PBEsol gives LiAuP2 (No. 8) (remark: without LO-TO splitting) a highest zone-center phonon frequency of 487 cm-1. PBEsol predicts that La2CuGaAl6 (No. 99) (remark: without LO-TO splitting) has a highest zone-center phonon frequency of 351 cm-1. PBEsol predicts that HfZrAg (No. 107) (remark: without LO-TO splitting) has a highest zone-center phonon frequency of 187 cm-1. HSE06 gives K3TaS4 (No. 217) (remark: without LO-TO splitting) a highest zone-center phonon frequency of 431 cm-1. HSE12s gives L12 Ni3Fe (No. 221) (+2.4% (001) biaxial strain) (remark: without LO-TO splitting) a highest zone-center phonon frequency of 282 cm-1. PBEsol predicts that ZnAlBO4 (No. 82) (-1.6% (001) biaxial strain) (remark: without LO-TO splitting) has a highest zone-center phonon frequency of 938 cm-1. PET-MAD-S 1.6 (machine-learned potential) predicts that KAlSi (P-6m2) (remark: without LO-TO splitting) has a highest zone-center phonon frequency of 446 cm-1. r2SCAN predicts that LuAgSSe (No. 166) (remark: without LO-TO splitting) has a highest zone-center phonon frequency of 296 cm-1. PET-MAD-S 1.6 (machine-learned potential) predicts that LiYTe2 (No. 156) (remark: without LO-TO splitting) has a highest zone-center phonon frequency of 320 cm-1. r2SCAN gives In2Al5P3As4 (No. 160) (remark: without LO-TO splitting) a highest zone-center phonon frequency of 456 cm-1. r2SCAN gives CdGa2Se4 (No. 111) (at the lattice parameters of CdGa2S4) (remark: without LO-TO splitting) a highest zone-center phonon frequency of 298 cm-1. As measured, unstrained CdGa2Se4 (I-4) has a highest zone-centre phonon of 257 cm⁻¹ (single crystal, room-temperature Raman). PBEsol predicts that K2ScSbTe3S (No. 6) (-2.4% uniaxial deformation along [001]) (remark: without LO-TO splitting) has a highest zone-center phonon frequency of 240 cm-1. HSE06 gives SrIrNiB2 (No. 119) (remark: without LO-TO splitting) a highest zone-center phonon frequency of 587 cm-1. r2SCAN gives CsKCd2SPo2 (No. 8) ((001) in-plane biaxial strain of +3.6%, no out-of-plane cell relaxation) (remark: without LO-TO splitting) a highest zone-center phonon frequency of 286 cm-1. PBEsol gives Zn3InSnSe2 (No. 166) (remark: without LO-TO splitting) a highest zone-center phonon frequency of 182 cm-1. PBEsol gives Ca2Zn2In (No. 71) (remark: without LO-TO splitting) a highest zone-center phonon frequency of 196 cm-1.